First-principles data

KSi(CN2)N [Pca21] by a learned potential, on slabs that it relaxed and DFT didn't → average surface energy of the equilibrium crystal shape from slabs relaxed with a machine-learned potential rather than DFT 0.33 J m⁻², fractional contribution of the dominant facet family to the Wulff surface area, using MLFF-relaxed rather than DFT-relaxed slabs 72 %, Wulff shape flatness (MLIP-relaxed slabs, no DFT relaxation) 4.62, elongation of the Wulff polyhedron based on surface slabs relaxed by a machine-learned force field instead of DFT 1.24, equilibrium morphology sphericity (slabs optimised by ML potential, not by DFT) 0.60
(001) Mg₂Au surface [Pnma, no. 62] by r²SCAN → surface formation energy 1.00 J m⁻²
Cu₂ICl [I4̄2d, no. 122] by r²SCAN+rVV10 → ΔHf -0.36 eV atom⁻¹
(0001) NaAl₃Ti₂O₉ surface [R3̄, no. 148] by r²SCAN → surface formation energy 0.34 J m⁻²
LiRhO₂ [P3̄m1, no. 164] by r²SCAN+rVV10 → ΔHf -1.40 eV atom⁻¹
germanium disulfide (GeS₂) [P4₂/nmc, no. 137] by r²SCAN+rVV10 → cell volume per atom 22.2 Å^3/atom [experiment: GeS2 (I-42d): volume = 22.88 Å³/atom (diffraction)]
LiNdO2 [Pnma] by r²SCAN, with faces that a learned potential relaxed and DFT didn't → E_f (5 nm NP, from slabs relaxed by MLIP, not DFT) -2.874 eV atom⁻¹
Na2WO4 [Fd-3m] by PBEsol → ΔHf -2.17 eV atom⁻¹ [experiment: formation enthalpy = -1542 kJ/mol (298 K, Kubaschewski's thermochemical tables)]
BaNiSn3 [I4mm] by r²SCAN+rVV10 → density 7.27 g/cc, energy above the lowest-energy combination of other phases -2 meV per atom, E_coh 4.04 eV atom⁻¹, electronic density of states at the Fermi level N(EF) 0.37 per eV per atom
Tl-doped SnS (10^18.8 cm⁻³) grown at 300 °C with an anion share of 1 by VASP (PBEsol with hybrid band edges) → log₁₀(p/cm⁻³) 18.81, thermal ionisation energy of the acceptor 0.00175 eV, log₁₀ solid solubility (cm⁻³) 19.97, supersaturation Δμ -0.299 eV
cesium hydroxide (CsOH) [Pnma, no. 62] by PBE0 → ΔHf -1.30 eV atom⁻¹ [experiment: CsOH (alpha): formation enthalpy = -416.73 kJ/mol (single crystal, 298.15 K, solution and hydrolysis calorimetry)]
Ni2TaGa [Fm-3m] by r²SCAN → density 11.77 g/cc, E_coh 5.39 eV atom⁻¹, electronic density of states at the Fermi level N(EF) 0.48 per eV per atom
PdAuGa₂ [P2₁, no. 4] by PBE → net spin moment 0.00 μ_B/atom
BN: monolayer hexagonal BN with 1 O added, and 2 B and 1 N removed, structure 9f911c by our DFT code (PBEsol) → relative energy (starting structure = 0) -1.41 eV
NaCoS₂ [P3̄m1, no. 164] by r²SCAN+rVV10 → density 3.80 g/cc, energy above the lowest-energy combination of other phases -37 meV per atom, E_coh 3.92 eV atom⁻¹
Hg₃In₂Ga₄S₁₂ [I4̄, no. 82] by r²SCAN+rVV10 → ΔHf -0.65 eV atom⁻¹
β-NaFeO2-type lithium gallium selenide by r²SCAN+rVV10 → cell volume per atom 23.1 Å^3/atom [experiment: volume = 22.98 Å³/atom (diffraction)]
elpasolite cesium silver antimony chloride by r²SCAN+rVV10 → ΔHf -1.59 eV atom⁻¹
NaNi2MnO6 [R3] by r²SCAN+U → max. atomic moment 2.62 μ_B, spontaneous magnetization 0.48 T, magnitude of the spin polarization at the Fermi level 100 %, E(lowest non-FM order) − E(FM) 32 meV per magnetic atom
zinc oxide (ZnO) by r²SCAN → cell volume per atom 11.8 Å^3/atom [experiment: volume = 11.90 Å³/atom (298 K, diffraction)]
ZnScON [P3m1, no. 156] by HSE06+D3 → cell volume per atom 11.2 Å^3/atom
Ba2GaSbO6 [Fm-3m], (100) surface, against: water by HSE06, with the vacuum from r²SCAN+rVV10 → ionization potential from the HSE06 hybrid functional 5.81 eV, depth of the HSE06 conduction band minimum below the vacuum level 3.55 eV
(211) antiperovskite rubidium auride oxide surface by r²SCAN+rVV10 → surface formation energy 0.34 J m⁻²
(001) BaRhIrSb₂ surface [I4̄m2, no. 119] by r²SCAN+rVV10 → electron work function 1.62 eV